DFT results

formula, symmetry, case, functional, remark, result, experimental value
monoclinic MgCl₂O₈, C2/c, -, "a learned potential, which relaxed it where DFT didn't", -, "volume, as a learned potential alone relaxes it 12.87 Å³ per atom; formation energy, as a learned potential alone relaxes it -0.567 eV per atom; energy above rivals, as a learned potential alone relaxes it 82 meV per atom", -
monoclinic Cs₂MnO₃, C2/m, -, r2SCAN+U, -, volume 22.2 Å³ per atom, -
rhombohedral Hf₁₀B₃Te₆, R-3m, -, r2SCAN+rVV10, -, formation energy -0.74 eV per atom, -
orthorhombic LiZnVO₄, Cmcm, -, r²SCAN, -, net magnetic moment 0.00 μB per atom, -
rhombohedral CrTcCl₆, R3, -, r2SCAN+U, -, theoretical least direct gap 0.69 eV, -
monoclinic Tm₂Ir₃PtB₄, C2, -, GGA-PBE, -, density 13.10 g/cm³; energy above competing phases 72 meV/atom; states at Fermi level 0.38 per eV per atom, -
RaMg2FeH8, P-3m1, -, r²SCAN, -, net magnetic moment 0.00 μB per atom, -
Li4ZnF6, C2, -, r²SCAN, -, density 3.38 g/cm³; energy above competing phases 23 meV/atom; cohesive energy 4.18 eV/atom, -
rhombohedral La₄Ti₃O₁₂, R-3, -, r²SCAN, -, shear modulus 78 GPa; Young's modulus 202 GPa, -
Zr2CoAl3, P63/mmc, -, r²SCAN, -, largest atomic moment 1.24 μB; magnetisation 0.30 T; size of the spin polarisation at Fermi level 7 %; lead of parallel spins over the best other order 37 meV per magnetic atom, -
CrB-type SrGe, Cmcm, -, r²SCAN, -, volume 28.8 Å³ per atom, volume = 28.46 Å³/atom (diffraction)
rhombohedral LaYAl₂O₆, R32, -, HSE06, -, theoretical least direct gap 6.28 eV; density 5.98 g/cm³; energy above competing phases 36 meV/atom, -
Y3Mn5O12, Pm, -, "a learned potential, which relaxed it where DFT didn't", -, "volume, as a learned potential alone relaxes it 10.64 Å³ per atom; formation energy, as a learned potential alone relaxes it -2.720 eV per atom; energy above rivals, as a learned potential alone relaxes it 97 meV per atom", -
Zn3NiS4, R3m, -, r²SCAN, -, largest atomic moment 1.14 μB; magnetisation 0.00 T; size of the spin polarisation at Fermi level 0.0 %; lead of parallel spins over the best other order -22 meV per magnetic atom, -
triclinic TlInP₂Se₆, P-1, -, r2SCAN+rVV10, -, net magnetic moment 0.00 μB per atom, -
triclinic Li₄OsTaO₇, P1, -, r²SCAN, -, volume 10.3 Å³ per atom, -
monoclinic CuMnF₄, C2/m, -, r2SCAN+U, -, density 4.38 g/cm³; energy above competing phases -8 meV/atom, -
NaAgS, P4222, -, r²SCAN, -, density 3.86 g/cm³; energy above competing phases 11 meV/atom; cohesive energy 3.04 eV/atom, -
orthorhombic KClO₄, Pnma, -, r²SCAN, -, density 2.57 g/cm³; energy above competing phases 28 meV/atom; cohesive energy 2.99 eV/atom, density = 2.52 g/cm³ (orthorhombic)
monoclinic K₂BiCl₆, P2₁/c, spin polarization neglected, r²SCAN, -, formation energy -1.52 eV per atom, -
triclinic Pd₃As₅Br₂₁, P-1, -, r2SCAN+rVV10, -, volume 31.4 Å³ per atom, -
cubic ScMnFeGe, F-43m, -, r²SCAN, -, density 6.51 g/cm³; energy above competing phases 384 meV/atom; cohesive energy 4.08 eV/atom; states at Fermi level 0.61 per eV per atom, -
orthorhombic SbTeI, Pnma, -, optB86b-vdW, -, formation energy -0.21 eV per atom, "SbTeI (C2/m): formation enthalpy = -55.9 kJ/mol (at 298 K, by electromotive force measurements)"
Na2CrN2, I212121, -, r2SCAN+rVV10, -, formation energy -0.39 eV per atom, -
tetragonal Ba₆Cr₅Ge₅O₂₄, I4₁/a, -, r2SCAN+U, -, volume 13.5 Å³ per atom, -
orthorhombic SrEr₂O₄, Pnma, -, HSE06, 4f levels left out, theoretical least direct gap 5.35 eV, -
monoclinic Li₅BiO₅, C2/m, -, r2SCANh, -, net magnetic moment 0.00 μB per atom, -
orthorhombic SrCaRh, Pnma, -, GGA-PBE, -, formation energy -0.26 eV per atom, -
orthorhombic KTaS₃, Cmcm, -, r2SCAN+rVV10, -, net magnetic moment 0.00 μB per atom, -
orthorhombic BaYbCdSb₂, Cmc2₁, -, r²SCAN, -, theoretical band gap 0.00 eV, -
BaCaSn, P-62m, -, r²SCAN, -, density 4.28 g/cm³; cohesive energy 3.24 eV/atom; states at Fermi level 0.013 per eV per atom, -
RaSrHf2O6, Pmma, -, "r2SCAN, of the electrons alone", -, refractive index 2.061; birefringence 0.009, -